compound & space group & case & functional & result & observed \\
\hline
Sc-Os-Al compound Sc3Os2Al & P4/mmm & - & r²SCAN & G 71 GPa; modulus of elasticity 181 GPa & - \\
silver copper fluoride AgCuF3 & C2/c & - & r²SCAN & computed minimum direct energy gap 1.38 eV & - \\
perovskite ErCrO3 & - & - & r²SCAN+U & cell volume per atom 10.7 Å³/atom & volume 10.83 Å³/atom (diffraction) \\
lead nickel fluoride PbNi2F6 & Fm-3m & - & PBE & computed electronic band gap 1.48 eV & - \\
nickel palladium germanide NiPdGe & P4/nmm & - & r²SCAN & ΔE_f -0.44 eV per atom & - \\
FePd3B & Pnma & - & r²SCAN & ρ 9.52 g/cm^3; ΔE vs. competing phases 148 meV/atom; atomisation energy per atom 4.72 eV per atom; DOS at E_F 0.45 per eV per atom & - \\
Mn-Pd-Pb compound Mn9Pd10Pb & P4/mmm & pair: Mn Pb & a learned potential & energy cost of the most favorable two-atom site exchange (ML potential) 0.09 eV; E(lowest other small-cell ordering) − E(this ordering) by MLIP 1 meV/atom & - \\
lithium chromium fluoride LiCrF5 & C2/c & - & r²SCAN+U & ρ 2.66 g/cm^3; ΔE vs. competing phases 10 meV/atom & - \\